Simulation summary

formula  symmetry  system  theory  result  experiment
ordered Mg0.75Hg0.25O  R-3m  -  M06-SX  theoretical smallest valence-to-conduction band gap at the same k-point 3.004 eV  -
Rb2AuF  Cmcm  -  CAM-B3LYP  theoretical smallest valence-to-conduction band gap at the same k-point 3.042 eV  -
CdTlNaS2  C2/m  -  hybrid DFT (HSE06)  theoretical smallest valence-to-conduction band gap at the same k-point 1.952 eV  -
Al2SiO5  Cmcm  -  DSH  theoretical smallest valence-to-conduction band gap at the same k-point 9.672 eV  Al2SiO5 (Pnma): band gap = 9.1 eV (single crystal, XPS valence edge plus core-level electron energy loss onset)
ScOBr  P4/nmm  -  hybrid DFT (HSE06)  theoretical smallest valence-to-conduction band gap at the same k-point 5.123 eV  -
Ba2LiO2Br  R-3m  on the lattice of Sr2LiO2Br  r2SCAN+D4  theoretical smallest valence-to-conduction band gap at the same k-point 4.519 eV  -
Rb6Fr2Te3Se  Fmm2  -  MN15-L  theoretical smallest valence-to-conduction band gap at the same k-point 1.089 eV  -
BiMg3ClI2  Pm  -  hybrid DFT (HSE06)  theoretical smallest valence-to-conduction band gap at the same k-point 1.261 eV; direction-averaged hole mass m_h (harmonic mean) 0.335 m_e  -
Pb4CdSTe4  R-3m  at 8 GPa  hybrid DFT (HSE06)  theoretical smallest valence-to-conduction band gap at the same k-point 0.793 eV  -
HfSSe  P3m1  under 6 GPa  optB88-vdW  theoretical smallest valence-to-conduction band gap at the same k-point 0.917 eV  -
Si  C2/m  uniaxially strained by +2% along [100], zero transverse strain  HSE12s  theoretical smallest valence-to-conduction band gap at the same k-point 1.156 eV  unstrained Si (Fd-3m): smallest direct gap = 3.48 eV
GeSi2  I-4m2  uniaxial strain ε = -2.4% along [001]  PBE0  theoretical smallest valence-to-conduction band gap at the same k-point 1.449 eV  -